DFT results

[r2SCAN] As1 Bi2 Ga3 (No. 36), using the Ga₃AsSb₂ cell parameters: mean distance to the nearest neighbour = 2.504 Å, mean distance from the Bi site to its 4 nearest neighbours = 2.667 Å
[PBEsol] Ca1 H2 (No. 225): shear modulus (Hill average) = 32.72 GPa, Young's modulus (Hill average) = 79.48 GPa, energy relative to the Pnma structure = 46.23 meV/atom, Poisson's ratio (Hill average) = 0.215, longitudinal speed of sound in a polycrystal = 7.058 km/s, transverse speed of sound in a polycrystal = 4.254 km/s
[r2SCAN] MnFePt2 (I-4m2): density of states within about 0.2 eV of the Fermi level = 0.466 states/eV per atom, mean Fermi velocity = 4.676 10⁵ m/s, spin polarisation near the Fermi level = 39.50 %, largest spin moment on one atom = 4.029 μB
[SCAN+rVV10] MgHgO2 (R-3m): formation energy = -1.8 eV per atom
[MACE-MPA-0 (machine-learned potential)] Al1 As2 Ba1 O8 (No. 164), using the BaAlP₂O₈ cell parameters: lowest optical phonon at the zone centre (negative if imaginary) = -188.2 cm⁻¹
[PBEsol+D3] Ba2HgP2 (I4/mmm): formation energy = -0.8 eV per atom
[PBEsol] Pd1 Pt1 Y1 Zr1 (No. 216): lowest optical phonon at the zone centre (negative if imaginary) = 49.90 cm⁻¹
[PBEsol] Cd1 Mg1 Pd4 Pt4 (No. 12) (remark: doubtful: it relaxed to a cell whose proportions differ from the given one's by over 8%): bulk modulus = 199 GPa
[r2SCAN] Au5 Ir2 (No. 12): formation energy = 0.3 eV per atom
[OFR2] rock-salt CaO (Fm-3m): volume = 14 Å³ per atom [lab value: volume = 13.92 Å³/atom (298 K, diffraction)]
[HISS] Cu2 Ga2 S1 Se1 Te2 (No. 5): calculated band gap = 1.8 eV
[PBEsol] Cd1 Mg1 S4 Zn2 (No. 38) (remark: without LO-TO splitting): highest zone-center phonon frequency = 348 cm⁻¹